Computed values

InCl2Br (space group C2/m), +4.5% shear strain between [010] and [001] | PET-OMat-S+D3(BJ) (machine-learned potential) (remark: without LO-TO splitting) | highest optical phonon frequency at Γ: 269 cm⁻¹
Mn₃Pb intermetallic (space group #63) | SevenNet-0 (machine-learned potential) (remark: without LO-TO splitting) | highest optical phonon frequency at Γ: 193 cm⁻¹
F2 O6 P2 Te1 (space group #147), (0001) biaxial strain, ε = -0.5% | r²SCAN+D3(BJ) (remark: without LO-TO splitting) | highest optical phonon frequency at Γ: 1070 cm⁻¹
CGe2Si5 (space group I-42m) | vdW-DF-C09 (remark: without LO-TO splitting) | highest optical phonon frequency at Γ: 672 cm⁻¹
RuAl2 (space group I4/mmm) | r²SCAN (remark: without LO-TO splitting) | highest optical phonon frequency at Γ: 456 cm⁻¹
ZrRhPtIn intermetallic (space group #119) | PET-OMat-S (machine-learned potential) (remark: without LO-TO splitting) | highest optical phonon frequency at Γ: 205 cm⁻¹
Ta₂Co₂Ir₃Rh intermetallic (space group #69) | MACE-MPA-0 (machine-learned potential) (remark: without LO-TO splitting) | highest optical phonon frequency at Γ: 250 cm⁻¹
zinc-blende BP (space group #216), +1.5% [110]/[001] shear strain | HSE (remark: without LO-TO splitting) | highest optical phonon frequency at Γ: 851 cm⁻¹ [experimental value: unstrained BP (zinc blende, F-43m): highest zone-centre phonon = 794 cm⁻¹ (300 K, Raman scattering)]
Ga5 P4 Sb1 (space group #160), at 1.5 GPa | SG4 (remark: without LO-TO splitting) | highest optical phonon frequency at Γ: 377 cm⁻¹
InGa2AlO6 (space group R-3), +1.5% biaxial strain in the (0001) plane, other dimensions held | GGA-PBEsol (remark: without LO-TO splitting) | highest optical phonon frequency at Γ: 644 cm⁻¹
Mg2 Mn3 S1 Te4 (space group #160) | GGA-PBEsol (remark: not the ground state; without LO-TO splitting) | highest optical phonon frequency at Γ: 349 cm⁻¹
barium copper silver oxide (Ba₂Cu₃AgO₄) (space group #12) | HSE (remark: without LO-TO splitting) | highest optical phonon frequency at Γ: 612 cm⁻¹
Co2ZnSn (space group Fm-3m), +1.6% biaxial strain in the (110) plane | GGA-PBEsol (remark: without LO-TO splitting) | highest optical phonon frequency at Γ: 236 cm⁻¹
MgNi₂Al intermetallic (space group #123), ε_[110] = +0.75%, uniaxial | r²SCAN (remark: without LO-TO splitting) | highest optical phonon frequency at Γ: 333 cm⁻¹
Ge1 Rh4 Si1 Ti2 (space group #65), (001) biaxial strain, ε = -0.75% | HISS (remark: without LO-TO splitting) | highest optical phonon frequency at Γ: 379 cm⁻¹
chalcopyrite CdGeAs₂ | PET-OMAD-S (machine-learned potential) (remark: without LO-TO splitting) | highest optical phonon frequency at Γ: 256 cm⁻¹ [experimental value: highest zone-centre phonon = 274 cm⁻¹ (at room temperature, by Raman scattering, on a slice of an ingot)]
As1 Nb8 P7 (space group #35), (010) biaxial strain, ε = +0.8% | r²SCAN (remark: without LO-TO splitting) | highest optical phonon frequency at Γ: 385 cm⁻¹
AgCu intermetallic (space group #221), lattice parameters set to PdCu values | DFT-LDA (remark: without LO-TO splitting) | highest optical phonon frequency at Γ: 243 cm⁻¹
magnesium sodium nitride (MgNaN) (space group #40) | GGA-PBEsol (remark: without LO-TO splitting) | highest optical phonon frequency at Γ: 578 cm⁻¹
Al5 P1 Sb4 (space group #82), (001) biaxial strain, ε = +1.2% | r²SCAN (remark: without LO-TO splitting) | highest optical phonon frequency at Γ: 384 cm⁻¹
Al4 As2 In1 N3 (space group #160) | GGA-PBEsol (remark: without LO-TO splitting) | highest optical phonon frequency at Γ: 700 cm⁻¹
mercury zinc sulfide (HgZnS₂) (space group #33), +2% equibiaxial strain in (001), other strain components zero | HSE (remark: without LO-TO splitting) | highest optical phonon frequency at Γ: 305 cm⁻¹
Br4 I2 K2 Te1 (space group #12) | r²SCAN (remark: without LO-TO splitting) | highest optical phonon frequency at Γ: 184 cm⁻¹
InGa2Al2N5 (space group R3m) | r²SCAN (remark: without LO-TO splitting) | highest optical phonon frequency at Γ: 826 cm⁻¹
Al1 As4 B3 (space group #160), at 10 GPa | PET-MAD-S 1.6 (machine-learned potential) (remark: without LO-TO splitting) | highest optical phonon frequency at Γ: 725 cm⁻¹
Ba1 Hf1 O5 Si1 (space group #15) | r²SCAN (remark: without LO-TO splitting) | highest optical phonon frequency at Γ: 940 cm⁻¹
S1 Sc2 Te1 (space group #160) | PET-MAD-S 1.6 (machine-learned potential) (remark: without LO-TO splitting) | highest optical phonon frequency at Γ: 319 cm⁻¹
K2BaSnI6 (space group R3), -1.6% uniaxial strain along [11-20] | GGA-PBEsol (remark: without LO-TO splitting) | highest optical phonon frequency at Γ: 109 cm⁻¹
MgZrIrIn intermetallic (space group #216), ε_[110] = -1.5%, uniaxial | r²SCAN (remark: without LO-TO splitting) | highest optical phonon frequency at Γ: 298 cm⁻¹
Ca1 O6 S2 (space group #146) | optB88-vdW (remark: without LO-TO splitting) | highest optical phonon frequency at Γ: 1124 cm⁻¹
Cd2Ni3Si (space group R-3m) | GGA-PBEsol (remark: without LO-TO splitting) | highest optical phonon frequency at Γ: 402 cm⁻¹
cadmium mercury selenide (CdHgSe₂) (space group #160) | PET-OMAD-S (machine-learned potential) (remark: without LO-TO splitting) | highest optical phonon frequency at Γ: 185 cm⁻¹